DFT-PBEsol predicts that ordered ZrTa0.5Nb0.5CN in Pc (2:2 superlattice) has a formation energy of -1.24 eV per atom.

PET-OMat-S (machine-learned potential) gives NiCoSi2Ge2 in P4/mmm (2:2 superlattice) a formation energy of -0.29 eV per atom.

DFT-r2SCAN predicts that PtInNb6 in Pm-3 (1:1 superlattice) has a formation energy of -0.25 eV per atom.

MACE-MPA-0 (machine-learned potential) predicts that ordered Rb0.5Na0.5HO in Pm has a formation energy of -1.39 eV per atom.

BLYP predicts that SnIn5Cu2 in P4mm has a formation energy of 0.09 eV per atom.

SCAN gives HgZnSSe in P3m1 (remark: doubtful: it includes the strain energy of another functional's geometry) a formation energy of -0.48 eV per atom.

DFT-PBEsol gives TaWN in R-3m (2 + 2 superlattice) a formation energy of -0.67 eV per atom.

SCAN gives A15 trimolybdenum silicide in Pm-3n (remark: doubtful: it includes the strain energy of another functional's geometry) a formation energy of -0.29 eV per atom. Experiment gives it a formation enthalpy of -125 kJ/mol (give or take 0.016, at 298 K, by combustion calorimetry).